DFT results

We ran PET-MAD-S 1.6 (machine-learned potential) on CaSbCl (Fmmm) and found that its wavenumber of the lowest-lying optical phonon at the Brillouin zone centre (negative if imaginary) is 51.01 cm-1. In experiments on AlN (F-43m), the highest zone-centre phonon is 646 cm⁻¹ (film, infrared spectroscopic ellipsometry). We ran PBE+D4 on 2H-AlN (under biaxial strain of +3.6% in the (0001) plane, other dimensions fixed) (remark: without LO-TO splitting) and found that its highest optical phonon frequency at Γ is 682 cm-1. We ran DFT-PBE on MnCuZnAl (No. 99) (external pressure of 12 GPa) and found that its electronic DOS in a window of about ±0.2 eV centered on the Fermi energy is 0.422 states/eV per atom, its average band velocity magnitude at EF is 4.352 10⁵ m/s, its spin polarization near EF is -27.34 % and its max. atomic spin moment ms is 2.259 μ_B. We ran PET-OMat-S (machine-learned potential) on Mo2Co3Ni3 (No. 47) and found that its Voigt–Reuss–Hill shear modulus is 101.6 GPa and its E_VRH is 266.0 GPa. We ran DFT-r2SCAN on In2GaTe3 (No. 71) and found that its electronic DOS in a window of about ±0.2 eV centered on the Fermi energy is 0.388 states/eV per atom. When InB3N3Sb (No. 25) (external pressure of 6 GPa) is calculated with PBE+D3(BJ) (remark: doubtful), the electronic DOS in a window of about ±0.2 eV centered on the Fermi energy is 0.240 states/eV per atom. We ran DFT-PBEsol on Pd3As2Se2 (No. 12) and found that its electronic DOS in a window of about ±0.4 eV centered on the Fermi energy is 0.390 states/eV per atom. Experimentally, unstrained PtAl (P213) has a density of 12.8 g/cm³ (X-ray). When B2 PtAl (-0.75% biaxial strain parallel to (001)) is calculated with DFT-PBE, the theoretical density is 12.52 g cm⁻³, the average nearest-neighbour interatomic distance is 2.675 Å, the minimum first-shell distance around Pt is 2.675 Å, the longest Pt–neighbour distance in the first coordination sphere is 2.675 Å and the lattice strain perpendicular to the (001) planes is 1.417 %. When HfZrTi2N4 (Pmmm) is calculated with DFT-PBEsol, the lattice parameter a is 3.106 Å, the lattice constant b is 4.383 Å, the unit-cell edge length c is 6.216 Å, the theoretical density is 8.270 g cm⁻³, the average nearest-neighbour interatomic distance is 2.182 Å and the minimum first-shell distance around Hf is 2.174 Å. When Ti2TaPd3Ge3 (No. 38) is calculated with LAK, the average volume per atom is 16.3 Å³ per atom. Experimentally, unstrained BN (zinc blende (cubic), F-43m) has a highest zone-centre phonon of 1056 cm⁻¹ (Raman scattering). We ran MACE-MPA-0+D3(BJ) (machine-learned potential) on zinc-blende BN (uniaxially strained by +1.2% along [110]) (remark: without LO-TO splitting) and found that its highest optical phonon frequency at Γ is 985 cm-1. We ran r2SCAN+rVV10 on ordered SnSSe0.5Te0.5 (No. 156) (P3m1-type order, 30% pairs of dissimilar atoms) and found that its electronic DOS in a window of about ±0.4 eV centered on the Fermi energy is 0.213 states/eV per atom. When CsSnI2Br perovskite (P4/mmm) (P4/mmm order) is calculated with DFT-PBEsol, the average volume per atom is 43.5 Å³ per atom. When SiTiN2F2 (No. 65) is calculated with DFT (LDA) (remark: doubtful: it includes the strain energy of another functional's geometry), the heat of formation is -1.84 eV/atom. When an ultrathin sheet of VS2 is calculated with DFT-r2SCAN, the vacuum work function is 5.60 eV. We ran PBE+D3 on CaFCl (No. 194) and found that its hole effective mass mh* harmonically averaged over directions is 1.391 m_0. When FeRu (No. 221) is calculated with PET-OMat-S (machine-learned potential) (remark: not the ground state), the Voigt–Reuss–Hill shear modulus is 91.36 GPa, the E_VRH is 235.0 GPa, the elastic stiffness constant C11 is 243.8 GPa, the elastic stiffness constant C12 is 152.7 GPa, the elastic stiffness constant C44 is 145.1 GPa and the VRH Poisson's ratio is 0.286. In the lab, AlAs (F-43m) shows a longitudinal speed of sound of 5.7 km/s (approximate, derived from GaAs/AlAs superlattice line frequencies with elastic model, along growth axis, Raman folded acoustic phonons). In the lab, AlAs (cubic, F-43m) shows a Debye temperature of 417 K (300 K). In the lab, AlAs (sphalerite, F-43m) shows a microindentation hardness of 500 kgf/mm² (50 g load). When AlAs (Pa-3) is calculated with MACE-MPA-0 (machine-learned potential), the theoretical Vickers hardness (Hv, empirical model) is 5.217 GPa, the longitudinal wave speed cL in a polycrystal is 5.289 km s⁻¹, the polycrystalline shear wave velocity is 2.985 km s⁻¹ and the Debye temperature ΘD from the average sound velocity is 353.7 K. When VNbO4 (Cmmm) (+1% biaxial strain in the (001) plane) is calculated with WC, the magnetic moment is 0.30 μ_B/atom. We ran MACE-MPA-0 (machine-learned potential) on Mn5Co4Ni (P4/mmm) and found that its elastic stiffness constant C44 is 135.7 GPa, its VRH Poisson's ratio is 0.266, its longitudinal wave speed cL in a polycrystal is 6.179 km s⁻¹, its polycrystalline shear wave velocity is 3.491 km s⁻¹ and its Debye temperature ΘD from the average sound velocity is 504.3 K. In experiments on HgTe (F-43m), the density is 8.079 g/cm³ (single crystal, 290 K). When HgTe (P3221) is calculated with DFT-PBE, the unit-cell edge length c is 10.41 Å, the theoretical density is 8.075 g cm⁻³ and the average nearest-neighbour interatomic distance is 2.744 Å. When Zn4SSe2Te (Pmm2) is calculated with HSE03, the calculated minimum direct band gap is 1.976 eV. When Zr2Ag (I4/mmm) is calculated with DFT (LDA), the electronic DOS in a window of about ±0.2 eV centered on the Fermi energy is 0.635 states/eV per atom and the average band velocity magnitude at EF is 4.147 10⁵ m/s. We ran DFT-PBE on ordered Ge0.375Si0.625 (No. 6) (remark: doubtful: the gap is so narrow that the bands may be inverted) and found that its average electron effective mass is 0.32 m_0.